| Crystal | Space group | Functional | Remark | Result | measured |
|---|---|---|---|---|---|
| Ti3Cu3Sb4 | P-3m1 | r2SCAN+rVV10 | - | maximum on-site magnetic moment 0.60 μ_B; saturation magnetisation μ_0M_s 0.00 T; modulus of the electron spin polarization P(E$_{F}$) 0.00 %; FM stabilisation energy against the most favourable competing order -5 meV per magnetic atom | - |
| V3AlBi | R3m, #160 | r2SCAN+rVV10 | the magnetic order is undecided | maximum on-site magnetic moment 2.00 μ_B; saturation magnetisation μ_0M_s 0.08 T; modulus of the electron spin polarization P(E$_{F}$) 24 % | - |
| CaCu$_{3}$CoGe$_{2}$TaO$_{12}$ | P-1 | HSE | the magnetic order is undecided | maximum on-site magnetic moment 0.74 μ_B; saturation magnetisation μ_0M_s 0.06 T; FM stabilisation energy against the most favourable competing order 0.0 meV per magnetic atom | - |
| Ni$_{2}$MnGeO$_{6}$ | P6$_{3}$/mcm | r2SCAN+U | - | maximum on-site magnetic moment 2.56 μ_B; saturation magnetisation μ_0M_s 0.00 T; FM stabilisation energy against the most favourable competing order -22 meV per magnetic atom | - |
| Mg$_{8}$VO$_{9}$ | P-3m1 | r2SCAN+U | - | maximum on-site magnetic moment 2.17 μ_B; saturation magnetisation μ_0M_s 0.00 T; FM stabilisation energy against the most favourable competing order -292 meV per magnetic atom | - |
| Bi$_{2}$CuInO$_{6}$ | P-1 | r2SCAN+rVV10 | - | maximum on-site magnetic moment 0.57 μ_B; saturation magnetisation μ_0M_s 0.00 T | - |
| SrMnBi$_{2}$ | I4/mmm | r²SCAN | - | maximum on-site magnetic moment 4.29 μ_B; saturation magnetisation μ_0M_s 0.00 T; modulus of the electron spin polarization P(E$_{F}$) 0.00 %; FM stabilisation energy against the most favourable competing order -262 meV per magnetic atom | ordered moment = 3.75 μB (single crystal, for Mn, 10 K, single-crystal neutron diffraction) |
| CuTiO2(TeO3) | P-1 | r2SCAN+rVV10 | the magnetic order is undecided | maximum on-site magnetic moment 0.68 μ_B; saturation magnetisation μ_0M_s 0.11 T; FM stabilisation energy against the most favourable competing order 0.0 meV per magnetic atom | - |
| BeMnO$_{2}$ | Pna2$_{1}$ | HSE | - | maximum on-site magnetic moment 4.00 μ_B; saturation magnetisation μ_0M_s 0.00 T; FM stabilisation energy against the most favourable competing order -169 meV per magnetic atom | - |
| Mn7W2N9 | C2 | r²SCAN | the magnetic order is undecided | maximum on-site magnetic moment 3.69 μ_B; saturation magnetisation μ_0M_s 0.00 T; modulus of the electron spin polarization P(E$_{F}$) 0.00 %; FM stabilisation energy against the most favourable competing order -368 meV per magnetic atom | - |
| Hf$_{2}$ZrTaFe$_{8}$ | P3m1 | r²SCAN | - | maximum on-site magnetic moment 2.60 μ_B; saturation magnetisation μ_0M_s 1.03 T; modulus of the electron spin polarization P(E$_{F}$) 16 %; FM stabilisation energy against the most favourable competing order 43 meV per magnetic atom | - |
| Cr$_{2}$Se$_{2}$IBr | P3m1 | r2SCAN+rVV10 | the magnetic order is undecided | maximum on-site magnetic moment 3.01 μ_B; saturation magnetisation μ_0M_s 0.48 T; FM stabilisation energy against the most favourable competing order 0.0 meV per magnetic atom | - |